Simulation summary

Task: estimate the optB88-vdW result for ordered TiTa2.5Nb0.5 in I4/mmm.
Answer: volume per atom 17.8 Å³ per atom

Q: What does PET-OMAD-S (machine-learned potential) give for Ba2SrCu3O6 in C2/m?
A: The volume per atom is 14.2 Å³ per atom.

Q: What does vdW-DF3-opt1 give for CuAl7 in Fm-3m?
A: The volume per atom is 15.5 Å³ per atom.

Q: What does DFT-PBEsol give for ordered Zn0.25Hg0.75Se in Amm2?
A: The volume per atom is 28.6 Å³ per atom.

Task: estimate the MS2 result for TiO in P-62m.
Answer: volume per atom 10.3 Å³ per atom
As measured, TiO (Fm-3m) has a volume of 9.89 Å³/atom (diffraction).

Task: estimate the DFT-PBEsol result for NbCo2Cu in Fm-3m (-0.75% biaxial strain in the (001) plane).
Answer: volume per atom 12.0 Å³ per atom

Task: estimate the DFT-PBEsol result for InGaY2N4 in R3m (+3.6% uniaxial strain along [11-20]).
Answer: volume per atom 15.8 Å³ per atom

Q: What does DFT (LDA) give for TiTa2N in P4/nmm?
A: The volume per atom is 13.5 Å³ per atom.

Q: What does DFT-HSE06 give for Mg2La2Sb2N in I4/mmm?
A: The volume per atom is 23.9 Å³ per atom.

Q: What does DFT-PBEsol give for SiO2 in Pnma?
A: The volume per atom is 8.5 Å³ per atom.
As measured, SiO2 (P3121) has a volume of 12.62 Å³/atom (diffraction).

Task: estimate the MACE-MPA-0 (machine-learned potential) result for SnZrGe2O7 in C2.
Answer: volume per atom 14.2 Å³ per atom

Task: estimate the DFT-r2SCAN result for InGa2N2As in Cm.
Answer: volume per atom 15.9 Å³ per atom

Q: What does PET-OMat-S (machine-learned potential) give for Li2AgAsS4 in I-42m (+4.5% biaxial strain in the (100) plane)?
A: The volume per atom is 22.1 Å³ per atom.

Q: What does DFT-r2SCAN give for BaCdAu2Zn in F222?
A: The volume per atom is 24.4 Å³ per atom.

Q: What does DFT-r2SCAN give for Ge2SiC in R3m?
A: The volume per atom is 16.6 Å³ per atom.

Task: estimate the PET-OMat-S (machine-learned potential) result for wurtzite ZnSe in P63mc (+0.5% uniaxial strain along [11-20]).
Answer: volume per atom 23.7 Å³ per atom
As measured, unstrained ZnSe (P63mc) has a volume of 22.39 Å³/atom (diffraction).

Q: What does DFT-HSE06 give for MgZn3TeSe3 in Pm?
A: The volume per atom is 25.4 Å³ per atom.

Q: What does DFT-HSE06 give for ordered W0.375Mo0.625 in P4/mmm?
A: The volume per atom is 15.6 Å³ per atom.

Q: What does SCAN give for WNbRuNi in Pmmm?
A: The volume per atom is 14.2 Å³ per atom.

Task: estimate the DFT-r2SCAN result for SrAu2Al3 in P6/mmm.
Answer: volume per atom 20.0 Å³ per atom

Q: What does DFT-r2SCAN give for ZrVCu in Imma?
A: The volume per atom is 15.8 Å³ per atom.

Q: What does DFT-HSE06 give for Ce3GaN in Pm-3m (remark: doubtful)?
A: The volume per atom is 24.8 Å³ per atom.

Q: What does DFT-PBEsol give for Sn3Ge2C in I-4m2?
A: The volume per atom is 23.9 Å³ per atom.

Task: estimate the PET-OMat-S (machine-learned potential) result for Cs2NaTaSe4 in I-42m.
Answer: volume per atom 37.0 Å³ per atom

Q: What does DFT-r2SCAN give for CsGeSbI6 in P312 (at 4 GPa)?
A: The volume per atom is 39.9 Å³ per atom.

Q: What does HSEsol give for MgNbNi2 in P4/mmm?
A: The volume per atom is 13.4 Å³ per atom.

Q: What does MACE-MPA-0 (machine-learned potential) give for InGeS in P4/nmm?
A: The volume per atom is 21.1 Å³ per atom.

Q: What does DFT (LDA) give for Cu3Au-type TiZn3?
A: The volume per atom is 13.7 Å³ per atom.
In experiments on it, the volume is 15.20 Å³/atom (diffraction).

Task: estimate the DFT (LDA) result for NaBrCl2 in P63/mmc.
Answer: volume per atom 27.9 Å³ per atom

Q: What does MS0 give for YAgS2 in Pmm2?
A: The volume per atom is 21.3 Å³ per atom.

Q: What does DFT-PBEsol give for CaMgPb in Pnma?
A: The volume per atom is 27.2 Å³ per atom.

Q: What does DFT-r2SCAN give for ordered Ge0.25Si0.75 in P-4m2 (-1.5% biaxial strain in the (001) plane)?
A: The volume per atom is 20.3 Å³ per atom.